Formula, Symmetry, Method, Volume [Å³ per atom], observed
tetrasodium orthosilicate (Na4SiO4), "P-1, triclinic", PBE, 13.3, volume = 12.71 Å³/atom (diffraction)